Simulation summary

We ran r2SCAN+rVV10 on Mg3In4 (R-3) and found that its atomic volume is 23 Å^3/atom.
When ThCl4 (I41/amd) is calculated with r²SCAN, the atomic volume is 28 Å^3/atom. Experiment gives it a volume of 26.98 Å³/atom (diffraction).